PbTi (Cmcm) by PET-MAD-S 1.6 (machine-learned potential) -> ΔE$_f$ 0.0 eV per atom
TaHf$_3$S$_6$Te$_2$ (C2/m) by optB88-vdW -> ΔE$_f$ -1.5 eV per atom
PbCaF4 (I41/amd) by r2SCAN+rVV10+SOC -> ΔE$_f$ -3.4 eV per atom
BeCu2GeS4 (I-42m) by PBEsol -> ΔE$_f$ -0.5 eV per atom
V$_2$NbC$_2$ (R$\bar{3}$m) by r2SCAN -> ΔE$_f$ -0.6 eV per atom
InYSe$_2$ (R$\bar{3}$m) by r2SCAN -> ΔE$_f$ -1.5 eV per atom
ZnYNS (R$\bar{3}$m) by LDA (remark: doubtful: it includes the strain energy of another functional's geometry) -> ΔE$_f$ -1.1 eV per atom
InGaN2 (Pmc21) by r2SCAN+D3(BJ) (remark: doubtful: it includes the strain energy of another functional's geometry) -> ΔE$_f$ -0.4 eV per atom
CdTiO$_3$ (cadmium titanium oxide) (R3c) by optB88-vdW -> ΔE$_f$ -2.5 eV per atom [expt.: CdTiO3 (R-3): formation enthalpy = -1231 kJ/mol (298 K, Barin's thermochemical tables)]
NaLiAl2Te4 (I-4) by r2SCAN+D3(BJ) -> ΔE$_f$ -0.8 eV per atom
SnGe$_4$C (I$\bar{4}$m2) by HSE06 (remark: doubtful: it includes the strain energy of another functional's geometry) -> ΔE$_f$ 0.5 eV per atom
Sc6CoIr3Sn2 (I4mm) by PBEsol -> ΔE$_f$ -0.8 eV per atom
Hf2Ir2BiSb (P-4m2) by PBEsol -> ΔE$_f$ -0.7 eV per atom
BaAgZn2Ga (Imm2) by LDA -> ΔE$_f$ -0.2 eV per atom
ordered GeS$_{0.25}$Se$_{0.25}$Te$_{0.5}$ (R$\bar{3}$m) by LDA -> ΔE$_f$ -0.1 eV per atom
ordered Mg$_{0.5}$Cd$_{0.5}$S$_{0.25}$Te$_{0.75}$ (Cm) by HSE06 -> ΔE$_f$ -0.9 eV per atom